Simulation summary

Tersoff (force field) run on zinc-blende GaAs in F-43m, +0.75% biaxial strain in the (001) plane finished: volume = 22.8 Å³/atom; vs expt.: unstrained GaAs (F-43m): volume = 22.59 Å³/atom (diffraction)
PBEsol run on GaAl2Sb3 in Imm2 finished: volume = 29.1 Å³/atom